According to HSE06, LiKSTe4 (I-4) has a computed direct band gap of 0.761 eV.
At the DD-r2SCANH level, Ga4NP2As (I-42m) (+1.8% shear strain between [110] and [001]) shows a computed direct band gap of 1.559 eV.
According to HSE06, LuSb₂O₄Cl (P4/mmm, no. 123) (+0.8% biaxial strain in the (100) plane) has a computed direct band gap of 2.487 eV.
At the rVV10 level, Ga$_{2}$SeS (R3m, rhombohedral) (ε_[1-100] = -1%, uniaxial) shows a computed direct band gap of 0.631 eV.
According to PBE0, Ga$_{3}$AlAs$_{4}$ (R3m, rhombohedral) has a computed direct band gap of 2.123 eV. As measured, Ga0.75Al0.25As (alloy, F-43m) has a band gap of 1.81 eV (film, 300 K, direct, reflectivity).
At the HSE06 level, Pb4STe3 (C2/m) (+1.5% uniaxial strain along [010], other dimensions held) shows a computed direct band gap of 1.160 eV.
According to PBEsol, ZnIn$_{2}$SiN$_{4}$ (I-42m, tetragonal) has a computed direct band gap of 1.097 eV.
At the r²SCAN level, NaSbS (P21/m) (remark: doubtful: the gap is so narrow that the bands may be crossed or inverted) shows a computed direct band gap of 0.034 eV.
According to r²SCAN, strontium monoxide (P6$_{3}$mc, hexagonal) has a computed direct band gap of 3.499 eV. Measurements on SrO (NaCl structure, Fm-3m) find a smallest direct gap of 5.79 eV (2 K, at X).
At the r2SCAN-L level, YLu$_{2}$F$_{3}$Br$_{6}$ (C2/m, monoclinic) ([001] axis strained by +1%, remaining dimensions unchanged) shows a computed direct band gap of 4.075 eV.
At the HISS+SOC level, SrZrPbO$_{5}$ (P-1, triclinic) (lattice parameters set to CaZrPbO$_{5}$ values) shows a computed direct band gap of 3.827 eV.
According to HSE06, Pb$_{3}$SnS$_{4}$ (Amm2, orthorhombic) has a computed direct band gap of 1.530 eV.
At the HLE16 level, MgZnO2 (P-4m2) (at 15 GPa) shows a computed direct band gap of 3.851 eV. In experiments on MgZnO2 (alloy, P63mc), the band gap is 4.5 eV (film).
At the WC level, CsCaLaCl$_{6}$ (P312, trigonal) shows a computed direct band gap of 4.781 eV.
According to HISS+SOC, In$_{3}$GaSeS$_{3}$ (Pm, monoclinic) (-3% (001) biaxial strain, out-of-plane dimension fixed) has a computed direct band gap of 3.041 eV.
At the AM05 level, strontium zincate (Pnma, orthorhombic) (12 GPa) shows a computed direct band gap of 2.208 eV. Experiment gives SrZnO2 (Pnma) a band gap of 3.95 eV (nanostructure, optical absorption edge).
At the HSE06 level, MgAg$_{2}$GeS$_{4}$ (P-42m, tetragonal) shows a computed direct band gap of 1.837 eV.
According to B1WC, spinel zinc gallium oxide (Fd-3m, cubic) (ε_[110] = +1.5%, uniaxial) has a computed direct band gap of 4.184 eV.
According to B3PW91, carbon bisulfide (Cmce, orthorhombic) (1.5 GPa) has a computed direct band gap of 3.980 eV.
According to PBEsol, aluminum(III) oxide (Pnma, orthorhombic) (remark: doubtful: the cells may differ in a second way, such as a distortion that only some of them made, so their differences needn't come from the stated change) has a computed direct band gap of 3.597 eV. In the lab, Al2O3 (sapphire, R-3c) shows a band gap of 8.86 eV (perpendicular orientation).
At the LDA level, SnAs$_{2}$O$_{6}$F$_{2}$ (P-3m1, trigonal) shows a computed direct band gap of 2.102 eV.
According to rVV10, NaCl-type cadmium monosulfide (+1% biaxial strain parallel to (110)) (remark: doubtful: the gap is so narrow that the bands may be crossed or inverted) has a computed direct band gap of 1.250 eV. When unstrained CdS (P63mc) is measured, the band gap is 2.4 eV (295 K).
According to B1WC, HgBiOTe (C2, monoclinic) has a computed direct band gap of 1.705 eV.
At the r2SCAN+D4 level, calcium difluoride (Fm-3m, cubic) (ε_[110] = +2%, uniaxial) shows a computed direct band gap of 8.239 eV. Experiment gives unstrained CaF2 (fluorite, Fm-3m) a smallest direct gap of 11.7 eV (single crystal, Γ15-Γ1 interband transition, above exciton peak, reflection spectra).